DFT results

BSH (space group P2₁/m) | r²SCAN+D3(BJ) | wavenumber of the lowest-lying optical phonon at the Brillouin zone centre (negative if imaginary): 67.66 cm⁻¹
Hf3TiC2N2 (space group P4/mmm) | DFT-LDA | near-Fermi-level density of states (DOS, window half-width ≈ 0.2 eV): 0.253 states/eV per atom
AuNbF6 (space group Fm-3m) | r²SCAN | E_f: -2.58 eV per atom
B1 zirconium nitride | DFT-LDA | volume: 11.6 Å³ per atom; vs measured: volume = 11.99 Å³/atom (diffraction)
Au-Al compound AuAl (space group P2₁3) | HSE | volume: 16.6 Å³ per atom
Cs₂BaZn₂Se₃S (space group Cm) | PET-OMat-S (machine-learned potential) | wavenumber of the lowest-lying optical phonon at the Brillouin zone centre (negative if imaginary): 37.16 cm⁻¹
Mn₃HgTe₄ (manganese mercury telluride) (space group R3m) | DFT-LDA (remark: not the ground state) | max. atomic spin moment ms: 4.610 Bohr magnetons
Al4AsO3 (space group I4/mmm) | r²SCAN (remark: without LO-TO splitting) | top zone-centre optical mode: 758 cm⁻¹